NaLiTa2S4 (P-3m1), -1% biaxial strain in the (0001) plane by LDA+SOC (remark: without LO-TO splitting) → top optical phonon 441 cm-1
chalcopyrite ZnGeAs2 (I-42d), -1% uniaxial strain along [100] by r2SCAN (remark: without LO-TO splitting) → top optical phonon 273 cm-1; vs measured: unstrained ZnGeAs2 (I-42d): highest zone-centre phonon = 276 cm⁻¹ (room-temperature micro-Raman)
Al₂AsGa₃P₄ (#44) by PET-OMat-S (machine-learned potential) (remark: without LO-TO splitting) → top optical phonon 447 cm-1
rock-salt FK, biaxial ε_∥ = +1.6%, (111) plane by PBEsol (remark: without LO-TO splitting) → top optical phonon 176 cm-1; vs measured: unstrained FK (Fm-3m): highest zone-centre phonon = 185.8 cm⁻¹
aluminum telluride (Al₂Te₃) (#9), at 2 GPa by r2SCAN (remark: without LO-TO splitting) → top optical phonon 370 cm-1
V-Pd-Cu compound V₂PdCu (#123) by PBEsol (remark: without LO-TO splitting) → top optical phonon 260 cm-1
TaAlSi (Fdd2) by HSE06 (remark: without LO-TO splitting) → top optical phonon 420 cm-1
Co (#166) by PET-OMat-S (machine-learned potential) (remark: without LO-TO splitting) → top optical phonon 260 cm-1